Q: What does r2SCAN+SOC give for AgAuBaS2 (Cmme)?
A: The ΔEf is -1.06 eV per atom.

Q: What does TM give for Fe2Ni2Tl (R-3m)?
A: The ΔEf is 0.21 eV per atom.

Q: What does LDA give for ordered WSe1.5Te0.5 (P-6m2) (remark: doubtful: it includes the strain energy of another functional's geometry)?
A: The ΔEf is -0.41 eV per atom.

Task: estimate the LDA result for Al2As2Ga2PSb (P2) (remark: doubtful: it includes the strain energy of another functional's geometry).
Answer: ΔEf -0.31 eV per atom

Task: estimate the OFR2 result for HfTi3Zn2 (P4mm) (remark: doubtful: it includes the strain energy of another functional's geometry).
Answer: ΔEf -0.17 eV per atom

Q: What does HSE06 give for HfTiGe4 (Amm2)?
A: The ΔEf is -0.46 eV per atom.

Q: What does optB88-vdW give for Mo2Nb (Cmcm) (remark: doubtful: it includes the strain energy of another functional's geometry)?
A: The ΔEf is -0.10 eV per atom.

Q: What does LDA give for NiRh2Sb (I4/mmm) (remark: doubtful: it includes the strain energy of another functional's geometry)?
A: The ΔEf is -0.22 eV per atom.

Task: estimate the HSE06 result for NbB4 (P63/mmc) (remark: doubtful: it includes the strain energy of another functional's geometry).
Answer: ΔEf -0.25 eV per atom

Task: estimate the HSE06 result for InIr2Sc (Fm-3m) (remark: doubtful: it includes the strain energy of another functional's geometry).
Answer: ΔEf -0.86 eV per atom

Task: estimate the r2SCAN result for Hf2N2O (I4/mmm).
Answer: ΔEf -2.54 eV per atom

Task: estimate the AM05 result for CGe3Sn2 (Imm2).
Answer: ΔEf 0.43 eV per atom

Task: estimate the HSE06 result for In3Nb5 (Cmmm).
Answer: ΔEf -0.07 eV per atom

Q: What does r2SCAN+D3(BJ) give for S2Si (Pna21)?
A: The ΔEf is -0.79 eV per atom.
Measurements on S2Si (Ibam) find a formation enthalpy of -250 kJ/mol, or -0.88 eV/atom (298 K, thermochemical tables).

Task: estimate the HSE06+D3(BJ) result for Bi2Se4Sr3Te2 (R-3m).
Answer: ΔEf -1.43 eV per atom

Q: What does r2SCAN give for Hf2ZrVN4 (Pmmm)?
A: The ΔEf is -1.75 eV per atom.

Task: estimate the r2SCAN result for AgAlSe4Zn2 (I-42m).
Answer: ΔEf -0.78 eV per atom

Task: estimate the TPSS result for In3Ga2Al2P7 (I-4m2) (remark: doubtful: it includes the strain energy of another functional's geometry).
Answer: ΔEf -0.37 eV per atom

Q: What does TM give for GaOTi2 (R3m) (remark: doubtful: the cell isn't fully relaxed)?
A: The ΔEf is -1.57 eV per atom.

Task: estimate the optB88-vdW result for Ag2I4LiNa (I-42m).
Answer: ΔEf -1.02 eV per atom

Task: estimate the optB88-vdW result for Al3Ir2NiTi3 (P-62m).
Answer: ΔEf -0.82 eV per atom

Task: estimate the vdW-DF result for LaGa4 (I4/mmm).
Answer: ΔEf -0.43 eV per atom

Task: estimate the PBEsol result for N6Sc5Y (Pmmm).
Answer: ΔEf -2.02 eV per atom

Task: estimate the PET-OMAD-S (machine-learned potential) result for SrSn2Br5Cl (Cm).
Answer: ΔEf -1.37 eV per atom

Task: estimate the optB88-vdW result for GaInTi2Zn2 (P-6m2) (remark: doubtful: it includes the strain energy of another functional's geometry).
Answer: ΔEf -0.16 eV per atom

Task: estimate the PBEsol result for BeHg3S2Te2 (Cmm2).
Answer: ΔEf -0.25 eV per atom

Task: estimate the HSE06 result for Ag2AlBaS4 (I222).
Answer: ΔEf -1.04 eV per atom

Q: What does PBEsol+SOC give for AlCsSe3 (Cc) (remark: doubtful: it includes the strain energy of another functional's geometry)?
A: The ΔEf is -0.89 eV per atom.

Task: estimate the r2SCAN+D3(BJ) result for S4Se6Sn4Zr (P3m1).
Answer: ΔEf -0.74 eV per atom

Q: What does MACE-MPA-0 (machine-learned potential) give for Au2AgZn (R-3m)?
A: The ΔEf is -0.09 eV per atom.

Task: estimate the N12 result for GeHg2P4Sn (I-4).
Answer: ΔEf 0.03 eV per atom

Task: estimate the r2SCAN result for Ga2Al3P2Sb3 (R3m).
Answer: ΔEf -0.34 eV per atom